{"compound": "tetragonal LaOF", "space_group": "P4/nmm", "method": "PBE+D3", "ΔEf [eV/atom]": -3.9, "experiment": "LaOF (R-3m): formation enthalpy -1211 kJ/mol (powder, 298 K, oxide melt drop solution calorimetry)"}
{"compound": "BaFeO3", "space_group": "Pm-3m", "method": "DFT (LDA)", "near-Fermi-level density of states (DOS, window half-width ≈ 0.2 eV) [states/eV per atom]": 0.243, "electron spin polarization in an energy window around EF [%]": -28.76, "largest local magnetic moment (spin contribution) [μ_B]": 2.695}
{"compound": "Ge6SSe2Te3", "space_group": "C2", "system": "+1% biaxial strain in the (001) plane", "method": "GLLB-SC", "calculated energy gap [eV]": 0.5}
{"compound": "Ag3AsS3", "space_group": "R3c", "system": "+3% uniaxial strain along [0001], other dimensions held", "method": "DFT (LDA)", "conduction-band effective mass [m_e]": 0.45}
{"compound": "KSc3VP4", "space_group": "P-43m", "method": "DFT-PBEsol", "near-Fermi-level density of states (DOS, window half-width ≈ 0.2 eV) [states/eV per atom]": 1.091}
{"compound": "MnS2", "space_group": "Pa-3", "method": "DFT (LDA)", "electron spin polarization in an energy window around EF [%]": -92.02, "largest local magnetic moment (spin contribution) [μ_B]": 1.003, "experiment": "MnS2 (pyrite, Pa-3): ordered moment 5 μB (for Mn)"}
{"compound": "ordered PbS0.25Se0.75", "space_group": "Imm2", "method": "mBJ", "calculated energy gap [eV]": 1.7}
{"compound": "CoSO4", "space_group": "Cmcm", "system": "pressure: 4.5 GPa", "method": "DFT-PBE", "unit-cell parameter a [Å]": 5.216, "unit-cell parameter b [Å]": 7.807, "cell parameter along the c axis [Å]": 6.449, "calculated density [g/cm³]": 3.920, "average nearest-neighbour interatomic distance [Å]": 1.575, "d_min(O–first shell) [Å]": 1.475, "experiment": "CoSO4 (Cmcm): a = 5.198 Å (298 K, powder X-ray diffraction, on the paper's own axes); CoSO4 (low-temperature orthorhombic, NiSO4 type, Cmcm) at ambient pressure: density 3.87 g/cm³ (powder, 298 K)"}
{"compound": "GaAl2Sb3", "space_group": "Imm2", "method": "hybrid DFT (HSE06)", "calculated lowest direct band-gap energy E_dir [eV]": 1.680}
{"compound": "rocksalt BaS", "space_group": "Fm-3m", "method": "GW (G0W0@PBE)", "calculated energy gap [eV]": 3.5, "experiment": "band gap 3.81 eV (NaCl structure, 2 K, indirect, X-Gamma)"}
{"compound": "SnGe2Te3", "space_group": "Cm", "system": "-1% (100) biaxial strain", "method": "PET-OMat-S (machine-learned potential)", "E_strain [meV atom⁻¹]": 1.774, "avg. in-plane stress (+ = tension) [GPa]": -0.937}
{"compound": "NiAg3", "space_group": "P4/mmm", "system": "-0.5% [110] uniaxial strain", "method": "DFT-PBEsol", "unit-cell parameter a [Å]": 2.810, "cell parameter along the c axis [Å]": 7.594, "calculated density [g/cm³]": 10.59, "average nearest-neighbour interatomic distance [Å]": 2.674, "d_min(Ni–first shell) [Å]": 2.628, "longest Ni–X distance (X = first-shell neighbor) [Å]": 2.810}
{"compound": "NaLiNb2O6", "space_group": "R3", "system": "at 3 GPa", "method": "DFT-PBEsol", "unit-cell parameter a [Å]": 5.287, "cell parameter along the c axis [Å]": 13.69, "calculated density [g/cm³]": 4.686, "average nearest-neighbour interatomic distance [Å]": 1.949, "d_min(Nb–first shell) [Å]": 1.881, "longest Nb–X distance (X = first-shell neighbor) [Å]": 2.094}
{"compound": "PdHgPb4", "space_group": "I422", "system": "-2% uniaxial strain along [001]", "method": "AM05", "calculated energy gap [eV]": 0.0}
{"compound": "PbSnO3", "space_group": "Pm-3m", "system": "pressure: 20 GPa", "method": "DFT-PBE", "arithmetic mean of the Voigt and Reuss shear moduli [GPa]": 107.3, "VRH-averaged elastic modulus E [GPa]": 279.6, "elastic stiffness coefficient c11 [GPa]": 419.9, "elastic stiffness coefficient c12 [GPa]": 144.6, "elastic stiffness coefficient c44 [GPa]": 90.77}
{"compound": "Ni4TiSiO8", "space_group": "F-43m", "system": "+0.8% [001] uniaxial strain", "method": "rigid-ion Morse (force field)", "mean atomic volume [Å³/atom]": 10}
{"compound": "Ga3AlP2As2", "space_group": "P-4m2", "method": "SevenNet-l3i5 (machine-learned potential)", "arithmetic mean of the Voigt and Reuss shear moduli [GPa]": 35.32, "VRH-averaged elastic modulus E [GPa]": 90.39, "elastic stiffness coefficient c11 [GPa]": 123.0, "elastic stiffness coefficient c12 [GPa]": 27.25, "elastic stiffness coefficient c13 [GPa]": 53.04, "elastic stiffness coefficient c33 [GPa]": 103.2}
{"compound": "ordered Ge0.5Si0.5O2", "space_group": "Fmmm", "system": "pressure: 3 GPa", "method": "MACE-MPA-0 (machine-learned potential)", "mean atomic volume [Å³/atom]": 19}
{"compound": "Zr3VB4", "space_group": "Pm", "system": "with the lattice vectors of Ti3VB4", "method": "DFT-PBE", "near-Fermi-level density of states (DOS, window half-width ≈ 0.2 eV) [states/eV per atom]": 0.580}
{"compound": "IrPt3Si4", "space_group": "Pm", "system": "-1% [001] uniaxial strain", "method": "DFT-PBEsol", "near-Fermi-level density of states (DOS, window half-width ≈ 0.2 eV) [states/eV per atom]": 0.222, "E_strain [meV atom⁻¹]": 1.105, "uniaxial stress σ (positive in tension) [GPa]": -2.249}
{"compound": "Sn2Te3Se", "space_group": "R-3m", "method": "SevenNet-l3i5 (machine-learned potential)", "ΔEf [eV/atom]": -0.1}
{"compound": "ordered InSe0.625S0.375", "space_group": "Cm", "method": "PET-OMat-S+D3(BJ) (machine-learned potential)", "bulk modulus [GPa]": 28}
{"compound": "GeSi2N4", "space_group": "P21/m", "system": "+2% (001) biaxial strain", "method": "DFT-PBE", "mean atomic volume [Å³/atom]": 12}
{"compound": "In3Sr", "space_group": "P63/mmc", "method": "DFT (r2SCAN)", "near-Fermi-level density of states (DOS, window half-width ≈ 0.2 eV) [states/eV per atom]": 0.545}
{"compound": "TiO2", "space_group": "P42/nmc", "method": "DFT-PBE", "remark": "without LO-TO splitting", "top zone-centre optical mode [cm⁻¹]": 638, "experiment": "TiO2 (rutile, P42/mnm): highest zone-centre phonon 826 cm⁻¹ (Raman)"}
{"compound": "Ta2NbCN2", "space_group": "Pm", "system": "+1.5% biaxial strain in the (100) plane", "method": "PET-OMat-S (machine-learned potential)", "mean atomic volume [Å³/atom]": 12}
{"compound": "NiTe", "space_group": "P63/mmc", "system": "on the lattice of TiTe", "method": "DFT (LDA)", "net magnetization [μ_B/atom]": 0.0}
{"compound": "O3-NaCoO2", "method": "PET-OMat-S (machine-learned potential)", "mean atomic volume [Å³/atom]": 10}
{"compound": "NiRu2", "space_group": "Immm", "method": "PET-OMat-S (machine-learned potential)", "bulk modulus [GPa]": 251}
{"compound": "Ti5NbC3N3", "space_group": "P3m1", "system": "-3% [1-100] uniaxial strain", "method": "MACE-MPA-0 (machine-learned potential)", "E_strain [meV atom⁻¹]": 13.45, "uniaxial stress σ (positive in tension) [GPa]": -14.43}
{"compound": "Li3VNi3O8", "space_group": "R-3m", "method": "PET-OMat-S (machine-learned potential)", "lowest optical phonon frequency at Γ (imaginary shown as negative) [cm⁻¹]": -201.6}
{"compound": "HfTaSi", "space_group": "Amm2", "system": "[010] axis strained by +3%, remaining dimensions unchanged", "method": "CHGNet 0.3.0 (machine-learned potential)", "E_strain [meV atom⁻¹]": 11.40, "uniaxial stress σ (positive in tension) [GPa]": 6.792}